formula & space group & theory & volume [Å³/atom] & experimental value \\
\hline
Bi2 Ca1 Mg2 & P$\bar{3}$m1 & HSE06+D3 & 28.2 & volume 29.57 Å³/atom (173 K, diffraction) \\
Cl5 Fe2 Na1 O1 & P1 & r²SCAN+U & 24.4 & - \\
Hg2 K1 & Fd$\bar{3}$m & r²SCAN & 29.9 & Hg2 K1 (Imma): volume 30.55 Å³/atom (diffraction) \\
Fe2 Mg3 O5 & Cm & r²SCAN+U & 10.0 & - \\
Ge2 K1 Rh2 & I4/mmm & r²SCAN & 20.2 & - \\
TiRuO4 & I41/a & r²SCAN+U & 10.6 & - \\
As4O4Cl12 & P-1 & r²SCAN+D4 & 23.4 & - \\
LaCuPdO4 & C2/c & GGA-PBE & 12.8 & - \\